Formula & Symmetry & System & Functional & Remark & Result & expt. \\
\hline
TaWS$_2$Te$_2$ & Cm & - & r2SCAN+D3(BJ) & - & shortest distance from W to its first shell of neighbours 2.426 Å; longest distance from W to its first shell of neighbours 2.733 Å & - \\
Gd2Au2GaBi & P-6m2 & - & DFT (PBEsol) & - & formation energy -0.68 eV/atom & - \\
Na$_3$CuI$_4$ (sodium copper iodide) & R-3m & pressurized to 2 GPa & HSEsol & - & calculated smallest direct gap 3.469 eV & - \\
InN (indium nitride) & - & (10-10) biaxial strain, ε$_∥$ = +3%, ε$_⊥$ = 0 & SevenNet-l3i5+D3(BJ) (machine-learned potential) & without LO-TO splitting & highest zone-center phonon frequency 527 cm-1 & InN (F-43m): highest zone-centre phonon = 457 cm⁻¹ (film, Raman scattering) \\
ordered Sn$_{0.25}$Si$_{0.75}$O$_2$ & Immm & -1% (001) biaxial strain & DFT (PBEsol) & - & mean electron effective mass 0.35 m_e & - \\
Fe2Pt3Ni3 & P4mm & - & DFT (PBEsol) & - & lattice constant a 3.748 Å; lattice constant c 7.160 Å; density 14.41 g/cm³; mean distance to the nearest neighbour 2.518 Å; shortest distance from Pt to its first shell of neighbours 2.547 Å; longest distance from Pt to its first shell of neighbours 2.751 Å & - \\
Al$_2$TaNbO$_8$ (aluminum tantalum niobium oxide) & Cm & (001) biaxial strain, ε$_∥$ = +1.5%, ε$_⊥$ = 0 & MACE-MPA-0+D3(BJ) (machine-learned potential) & - & energy relative to the unstrained cell 6.665 meV/atom; mean in-plane stress, positive in tension 5.694 GPa & - \\
AgInS$_2$ (silver indium sulfide) & R3m & - & DFT-LDA & - & volume 21.0 Å³/atom & AgInS2 (R-3m): volume = 19.76 Å³/atom (diffraction) \\
V$_2$B$_3$ (vanadium boride) & Cmcm & shear strain of +1.5% between the [001] and [010] directions & PET-OMat-S (machine-learned potential) & - & energy relative to the unstrained cell 1.389 meV/atom; shear stress 3.555 GPa & - \\
VWN$_2$ (vanadium tungsten nitride) & Pmn2$_1$ & - & PET-OMat-S (machine-learned potential) & - & volume 11.4 Å³/atom & - \\
Si & Ia-3 & +1.5% biaxial strain in the (001) plane & DFT (PBE) & - & volume 18.9 Å³/atom & unstrained Si (Ia-3): volume = 18.26 Å³/atom (diffraction) \\
InGa$_3$Se$_3$S & P3m1 & (0001) biaxial strain, ε$_∥$ = +2%, ε$_⊥$ = 0 & HSE06@PBE & - & calculated band gap 1.01 eV & - \\
GeSi5N8 & Pm & +2% uniaxial strain along [010], other dimensions held & GFN1-xTB (tight binding) & - & energy relative to the unstrained cell 4.993 meV/atom; uniaxial stress, positive in tension 6.869 GPa & - \\
NiZnNBr & R3m & - & PBE+D3(BJ) & not the ground state & density of states within about 0.2 eV of the Fermi level 0.298 states/eV per atom; mean Fermi velocity 2.435 10⁵ m/s; spin polarisation near the Fermi level -17.15 %; largest spin moment on one atom 1.270 μB & - \\
YScInN$_3$ (yttrium scandium indium nitride) & P3m1 & +3% (0001) biaxial strain & PET-OMAD-S (machine-learned potential) & - & volume 13.2 Å³/atom & - \\
intermetallic Ni$_2$CuAg & F-43m & same cell size and shape as Ni$_2$CuSn & r2SCAN+rVV10 & - & net magnetic moment 0.24 μB/atom & - \\